- vacancy-ordered double perovskite Cs2TeI6: PBEsol (remark: without LO-TO splitting) highest phonon wavenumber at q = 0 (without LO–TO splitting) 162 1/cm
- ZrWMo2S8 (Pmm2), -2% uniaxial strain along [100]: GFN1-xTB (tight binding) (remark: doubtful: it relaxed to a cell whose proportions differ from the given one's by over 8%) average DOS within approximately ±0.4 eV of the Fermi level 0.333 states/eV per atom, energy relative to the unstrained structure 2.941 meV atom⁻¹, uniaxial normal stress (compression negative) -2.728 GPa
- RuPdGe2 (P21): r²SCAN (remark: doubtful) average DOS within approximately ±0.2 eV of the Fermi level 0.158 states/eV per atom
- Al4N3F3 (C2): PBEsol electron effective mass m* 0.34 m_e
- YZnSn (Imma): PBE average DOS within approximately ±0.2 eV of the Fermi level 0.587 states/eV per atom
- Ga2TeSe (P3m1), at 4 GPa: r2SCAN+D3(BJ) volume per atom 24.7 Å3/atom
- KLaRu2O6 (Amm2), +3.6% biaxial strain in the (001) plane, other dimensions held: MACE-MPA-0 (machine-learned potential) (remark: without LO-TO splitting) highest phonon wavenumber at q = 0 (without LO–TO splitting) 472 1/cm
- BN (Fmm2), +1.5% biaxial strain in the (010) plane: r2SCAN+rVV10 volume per atom 9.2 Å3/atom [measured: unstrained BN (F-43m): volume = 5.91 Å³/atom (diffraction)]
- La2FeO4 (Fmmm): PBEsol (remark: not the ground state) average DOS within approximately ±0.4 eV of the Fermi level 0.516 states/eV per atom, maximum atom-resolved spin moment 3.228 μ_B
- MgSiO3 (Cm): HSE06@PBE calculated E_gap 3.61 eV [measured: MgSiO3 (enstatite, Pbca): band gap = 8.8 eV (300 K, normal-incidence specular reflectance)]
- La2RuScO6 (P4/mmm): PBEsol (remark: doubtful) maximum atom-resolved spin moment 0.223 μ_B
- Ta2O5 (Cmmm): LDA calculated E_gap 1.97 eV [measured: Ta2O5 (phase not stated): band gap = 4.0 eV (n-type)]
- MnPtNi6 (Fm-3m): PBEsol magnetic moment 0.91 μB per atom
- NbSiCSn (R3m): r2SCAN+rVV10 enthalpy of formation 0.53 eV per atom
- VS2 (P-3m1): LDA average DOS within approximately ±0.2 eV of the Fermi level 0.694 states/eV per atom, mean Fermi speed 3.395 10⁵ m/s
- ordered Ta0.5Nb0.5WS2Se2 (P-6m2): PBE (remark: doubtful: it includes the strain energy of another functional's geometry) enthalpy of formation -0.81 eV per atom